Within r2SCAN, Rh2LaO6 [P-31m] (remark: without LO-TO splitting) is found to have a highest zone-center phonon of 666 cm-1.
Within r2SCAN+rVV10, CdI2-type SnSe2 (remark: without LO-TO splitting) is found to have a highest zone-center phonon of 250 cm-1.
Within r2SCAN, CuAsTeO6 [P-31c] (remark: without LO-TO splitting) is found to have a highest zone-center phonon of 675 cm-1.
Li6FeCl8 [I4/mmm] was studied in r2SCAN+U (remark: without LO-TO splitting), where its highest zone-center phonon equals 399 cm-1.
ordered Mg0.5Cd0.5S [R3m] was studied in r2SCAN (remark: without LO-TO splitting), where its highest zone-center phonon equals 337 cm-1.
BaBr2·2H2O [C2/c] was studied in r2SCAN (remark: without LO-TO splitting), where its highest zone-center phonon equals 3560 cm-1.
SrCaCrNbO6 [Pc] was studied in r2SCAN+U (remark: without LO-TO splitting), where its highest zone-center phonon equals 814 cm-1.
Gd2O3 [R-3c] was studied in r2SCAN (remark: without LO-TO splitting), where its highest zone-center phonon equals 568 cm-1. Experiment gives Gd2O3 (Ia-3) a highest zone-centre phonon of 569 cm⁻¹ (powder, Raman).
Within r2SCAN, WCoP2 [P63/mmc] (remark: without LO-TO splitting) is found to have a highest zone-center phonon of 398 cm-1.
Au2SrP4 [Fddd] was studied in r2SCAN (remark: without LO-TO splitting), where its highest zone-center phonon equals 453 cm-1.
V3CuO8 [P-1] was studied in PBEsol+U (remark: without LO-TO splitting), where its highest zone-center phonon equals 929 cm-1.
Fe2RaSe4 [I4/m] was studied in r2SCAN+rVV10 (remark: without LO-TO splitting), where its highest zone-center phonon equals 317 cm-1.
AgNiS2O8 [C2/m] was studied in r2SCAN+U (remark: has imaginary modes; without LO-TO splitting), where its highest zone-center phonon equals 1210 cm-1.
Bi2SrTe4 [R-3m] was studied in r2SCAN+rVV10 (remark: without LO-TO splitting), where its highest zone-center phonon equals 149 cm-1.
IrIn6O12 [R-3] was studied in r2SCAN (remark: without LO-TO splitting), where its highest zone-center phonon equals 730 cm-1.
Ti4C3N [Pm-3m] was studied in r2SCAN (remark: without LO-TO splitting), where its highest zone-center phonon equals 615 cm-1.
Magnéli phase Ti7O13 was studied in r2SCAN+U (remark: without LO-TO splitting), where its highest zone-center phonon equals 809 cm-1.
Within r2SCAN+U, Ba6Mn5O15 [R32] (remark: without LO-TO splitting) is found to have a highest zone-center phonon of 673 cm-1.
Within r2SCAN, Ba2SrWO6 [R-3] (remark: without LO-TO splitting) is found to have a highest zone-center phonon of 814 cm-1.
ZnSe [R3m] was studied in r2SCAN (remark: without LO-TO splitting), where its highest zone-center phonon equals 241 cm-1. In the lab, ZnSe (zincblende, F-43m) shows a highest zone-centre phonon of 207 cm⁻¹ (Raman scattering).
Sn5Ir6B2 [P-62m] was studied in r2SCAN (remark: without LO-TO splitting), where its highest zone-center phonon equals 659 cm-1.
Within r2SCAN, Sn3Ti5 [P63/mcm] (remark: without LO-TO splitting) is found to have a highest zone-center phonon of 322 cm-1.
InTaP2O8 [C2/m] was studied in r2SCAN (remark: has imaginary modes; without LO-TO splitting), where its highest zone-center phonon equals 1277 cm-1.
SnBi2BaS6 [R3] was studied in r2SCAN+rVV10 (remark: without LO-TO splitting), where its highest zone-center phonon equals 316 cm-1.